First-principles data

BaHfF6 (R-3m, No. 166)
functional: DFT (LDA)
remark: without LO-TO splitting
maximum zone-center phonon frequency (no LO-TO splitting): 628 1/cm

Mg6Hf2ZrIn3 (C2/m, No. 12)
functional: MACE-MPA-0 (machine-learned potential)
lowest zone-center optical phonon frequency (negative if imaginary): 67.72 1/cm

AuZn2Al6 (P-62m)
functional: DFT-r2SCAN
room-temperature resistivity: 15 μΩ-cm

NaCl-type SrO
functional: mBEEF
volume: 18 Å³/atom
measured: volume 17.18 Å³/atom (diffraction)

Cs2MgI3Br (Immm)
functional: vdW-DF-C09
remark: doubtful
mh* (harmonic average over directions): 2.574 m₀

Zr4Cu (I4/mmm), on the lattice of Zr4Ag
functional: DFT-PBEsol
density of states within about 0.2 eV of the Fermi energy: 0.901 states/eV per atom
Drude plasma energy ħω_p averaged over directions: 2.980 eV
ħω_p,c: 2.653 eV
directionally averaged resistivity–mean free path product: 19.16 10⁻¹⁶ Ω m²
basal-plane ρλ: 17.32 10⁻¹⁶ Ω m²
ρ0 × λ (∥ c): 24.32 10⁻¹⁶ Ω m²

Ga5Al2PAs6 (R3m, No. 160)
functional: GFN1-xTB (tight binding)
volume: 23 Å³/atom

Mn2As (P4/nmm, No. 129), +3% uniaxial strain parallel to [100]
functional: DFT-HSE06
calculated band gap: 0.0 eV

CuAg2Al (I4/mmm)
functional: DFT (LDA)
density of states within about 0.2 eV of the Fermi energy: 0.278 states/eV per atom

Hf2SnPtSe8 (P2/m, No. 10)
functional: vdW-DF-cx
density of states within about 0.4 eV of the Fermi energy: 0.273 states/eV per atom

MgZn3S2Se2 (C2, No. 5)
functional: DFT-PBEsol
ε(0): 9

Sc2InBN4 (R3m, No. 160)
functional: DFT-r2SCAN
mass density: 5.513 g/cm3
nearest-neighbor distance averaged over all atoms: 2.137 Å
unit-cell parameter a: 3.084 Å
lattice parameter c: 29.79 Å
mean bond length between the B site and its 6 nearest neighbours: 2.017 Å

BaTiAsPS8 (P3, No. 143)
functional: DFT-HSE06
enthalpy of mixing ΔH_mix from the P-3 end members BaTiP2S8 and BaTiAs2S8: 1.302 meV/atom
mh* (harmonic average over directions): 1.046 m₀

ErSi2 (P6/mmm)
functional: PBEsol+U
remark: not the ground state
calculated band gap: 0.0 eV

Cu2CdSiS2Se2 (C2, No. 5)
functional: DFT-PBEsol
remark: doubtful
average ε∞: 9.146
zero-frequency electronic refractive index (directional average): 3.024

GaAl4P5 (I-4m2, No. 119)
functional: GFN1-xTB (tight binding)
lowest zone-center optical phonon frequency (negative if imaginary): 79.90 1/cm

ScZnRhO4 (Imma, No. 74)
functional: DFT-r2SCAN
conduction-band effective mass: 0.59 m₀

Na2AgTlBr5Cl (P1)
functional: r2SCAN+SOC
volume: 29 Å³/atom

Cd5Zn (P-6m2, No. 187)
functional: DFT-PBEsol
bulk modulus B0: 61 GPa

Ta2W (P4/nmm, No. 129)
functional: PET-OMat-S (machine-learned potential)
lowest zone-center optical phonon frequency (negative if imaginary): 67.85 1/cm

Li2Pd3O4 (Immm, No. 71)
functional: DFT-HSE06
enthalpy of formation: -1.0 eV/atom

InAl3N2As2 (Cm)
functional: DFT-PBEsol
density of states within about 0.2 eV of the Fermi energy: 0.121 states/eV per atom

AuCu (Pmmn, No. 59)
functional: DFT-r2SCAN
remark: doubtful: two programs disagree under PBEsol
lattice parameter c: 6.054 Å

SrY2P (R-3m, No. 166)
functional: HISS+SOC
calculated band gap: 0.0 eV